[r2SCAN meta-GGA] BaAg2GeSe4 (I-42m): mean atomic volume = 26.9 A^3/atom [experiment: BaAg2GeSe4 (I222): volume 26.44 Å³/atom (diffraction)]